orthorhombic GaO(OH) in No. 36
functional: r2SCAN
computed band gap E_g: 4.00 eV
experiment: GaO(OH) (Pnma): band gap 4.9 eV (nanostructure, UV-vis absorption)

tetragonal LiZn₂InO₄ in No. 82
functional: r2SCAN+rVV10
volume: 12.2 Å³/atom

hexagonal ThAlCN in No. 186
functional: r2SCAN+rVV10
ρ_calc: 7.71 g/cm3
ΔE vs. competing phases: 152 meV per atom
E_coh per atom: 6.59 eV atom⁻¹

SiO2: α-quartz with 1 N added and 2 O removed, in charge state +1, structure f463ed
functional: r2SCAN
energy referenced to the starting point: -1.70 eV